Simulation summary

PtCoCu2Al4 in I4/mmm was studied in r2SCAN meta-GGA, where its mean atomic volume equals 12.9 A^3/atom.
In2AlGa2As4Sb in Cm was studied in PET-OMat-S+D3(BJ) (machine-learned potential), where its mean atomic volume equals 26.2 A^3/atom.
AgAl4Cu2 in Fmm2 was studied in HSE06 hybrid DFT, where its mean atomic volume equals 15.0 A^3/atom.
potassium hexabromoosmate in C2/m was studied in HSE06 hybrid DFT, where its mean atomic volume equals 32.6 A^3/atom. In experiments on K2OsBr6 (Fm-3m), the volume is 30.35 Å³/atom (diffraction).
PdPtSn in P21/m was studied in DFT (PBEsol), where its mean atomic volume equals 17.1 A^3/atom.
Al4Ge2RhY in R-3m was studied in PET-OMAD-S (machine-learned potential), where its mean atomic volume equals 18.8 A^3/atom.
Within HSE06 hybrid DFT, molybdenum diselenide in Pa-3 is found to have a mean atomic volume of 20.6 A^3/atom.
Within HSE06+D3, HgPoSe2 in C2/m is found to have a mean atomic volume of 29.1 A^3/atom.
Within r2SCAN meta-GGA, TiPSe in Immm is found to have a mean atomic volume of 16.6 A^3/atom.
Within MACE-MPA-0+D3(BJ) (machine-learned potential), La2S3Se in Imm2 is found to have a mean atomic volume of 25.7 A^3/atom.
Within DFT (PBEsol), Al3AsGa2Sb4 in Cm is found to have a mean atomic volume of 27.6 A^3/atom.
Within DFT (PBEsol), CuPd4Sn in C2/m is found to have a mean atomic volume of 14.9 A^3/atom.
Within r2SCAN meta-GGA, FeMnTi2 in P4/mmm (remark: doubtful) is found to have a mean atomic volume of 13.3 A^3/atom.
AlCu4Ga3Y2 in Amm2 was studied in DFT (PBEsol), where its mean atomic volume equals 16.7 A^3/atom.
Co4Ni4Pt5 in I4/m was studied in PET-OMat-S (machine-learned potential), where its mean atomic volume equals 12.9 A^3/atom.
Co2GaNiY4 in Pmm2 was studied in DFT (PBEsol), where its mean atomic volume equals 20.0 A^3/atom.